Simulation summary

With Boltzmann equation in r2SCAN+rVV10, we obtain for tetragonal ordered CdTe₀.₂S₀.₈ (I4̄, tetragonal) (temperature: 300) a mean κ_lat at T = 300 K obtained by solving the phonon Boltzmann equation with r2SCAN force constants of 4.86 W m-1 K-1, a lattice thermal conductivity along the least conductive direction at 300 K (dispersion-corrected r2SCAN) of 4.26 W m-1 K-1, a ratio of the largest to the smallest principal lattice thermal conductivity at 300 K in r2SCAN with van der Waals interactions of 1.21, a mode-averaged phonon linewidth normalized by frequency at 300 K in r2SCAN with van der Waals corrections of 1.5 % and a fraction of the phonon thermal conductivity carried by interband tunneling at 300 K (r2SCAN BTE) of 2.19 %.

Calculations on tetragonal Ca₄As₂S (I4̄2d, tetragonal) with r2SCAN+rVV10 yield a lattice contribution to the thermal conductivity along a at 300 K (Boltzmann transport, r2SCAN functional) of 2.13 W m-1 K-1, a lattice contribution to the thermal conductivity along b at 300 K (Boltzmann transport, r2SCAN meta-GGA) of 2.13 W m-1 K-1, a c-axis lattice thermal conductivity at 300 K from the Boltzmann transport equation with r2SCAN of 2.60 W m-1 K-1, a mean free path above which phonons carry half of the heat at 300 K (Boltzmann transport, r²SCAN) of 9.5 nm, an average lattice thermal conductivity κL at 300 K without isotope scattering (Boltzmann transport equation, r2SCAN) of 2.31 W m-1 K-1 and a four-phonon contribution to the total scattering rate of heat-carrying phonons at 300 K (BTE, r2SCAN) of 12.8 %.

With r2SCAN+U, we obtain for monoclinic Li₄Cr₅Ti₃O₁₆ (P2/m, monoclinic) (remark: the magnetic order is undecided) a max. atomic moment of 2.40 μ_B, a saturation magnetic polarisation Js of 0.08 T and a magnetic energy difference ΔE = E_other − EFM (lowest-energy other order) of -2 meV per magnetic atom.

Calculations on MgHgZn2Se4 (I-42m) with TASK yield a computed min. direct gap minus Eg (TASK mGGA) of 0.00 eV.

Experimentally, ZrSeS (P-3m1) has a band gap of 1.46 eV (single crystal, n-type, approximate). Calculations on trigonal ZrSeS (P3m1, trigonal) with DFT-HSE06 yield a computed band-gap energy of 1.32 eV.

Calculations on a (110) slab of monoclinic GaAlTe₃ (Cc, monoclinic) with DFT-r2SCAN (remark: may be polar) yield a surface energy per unit area of 0.42 J m⁻².

As measured, Bi2Ge3O9 (P63/m) has a volume of 14.86 Å³/atom (diffraction). Calculations on hexagonal Bi₂Ge₃O₉ (P6₃/m, hexagonal) with HSEsol yield a cell volume per atom of 14.7 A^3/atom.

Calculations on a (101) slab of monoclinic Ti₈ON₃ (P2/m, monoclinic) with DFT-r2SCAN yield a surface energy per unit area of 2.43 J m⁻².